Q: What does HSE06@PBE give for GaInS3 in No. 155?
A: The calculated electronic band gap is 1.33 eV.
When GaInS3 (P61) is measured, the band gap is 2.73 eV (imaging spectroscopic ellipsometry).

Q: What does GGA-PBEsol give for the (11-20) face of AlInO3 in No. 160 (6.5 Å slab)?
A: The electron affinity χ is 4.85 eV.